Simulation summary

At the DFT-r2SCAN level, Ga₄Ir₅SiO₂₀ [Cmmm] shows a formation energy of -1.41 eV per atom.
At the DFT-r2SCAN level, Li3CdSbO5 [P-1] shows a formation energy of -1.84 eV per atom.
According to revTPSS, La4Ir11 [P-3m1] has a formation energy of -0.40 eV per atom.
According to DFT-r2SCAN, Mg2CdAs2 [P-3m1] has a formation energy of -0.52 eV per atom.
According to DFT-HSE06, cubic Zn₂Ti₃O₈ has a formation energy of -2.71 eV per atom.
According to DFT-r2SCAN, ordered HfGe₁.₅Si₀.₅ [Amm2] has a formation energy of -0.49 eV per atom.
According to DFT-r2SCAN, Na₂Li₉MgGeV₁₁O₃₆ [P1] has a formation energy of -2.50 eV per atom.
According to DFT-r2SCAN, ScTiNi₂Pt₄ [I4/mmm] has a formation energy of -0.89 eV per atom.
At the r²SCAN+rVV10 level, lead diselenite [P2₁/c] shows a formation energy of -1.03 eV per atom.
At the DFT-r2SCAN level, Li₄Ba₃Si₂N₆ [C2/m] shows a formation energy of -0.97 eV per atom.
At the DFT-r2SCAN level, gallium vanadate [C2/m] shows a formation energy of -2.29 eV per atom.
At the r²SCAN+U level, Hg2Ni3O8 [C2/m] shows a formation energy of -0.63 eV per atom.
According to rev-vdW-DF2, gallium selenide [P6̄m2] has a formation energy of -0.56 eV per atom. Experiment gives it a formation enthalpy of -159 kJ/mol (298 K).
At the DFT-r2SCAN level, FeNiPt [Cmmm] shows a formation energy of -0.25 eV per atom.
According to r²SCAN+rVV10, cadmium silicon arsenide [P4̄m2] has a formation energy of -0.09 eV per atom. In experiments on CdSiAs2 (I-42d), the formation enthalpy is -74.5 kJ/mol.
At the DFT-HSE06 level, CaPbSn₂O₆ [Pmc2₁] shows a formation energy of -1.82 eV per atom.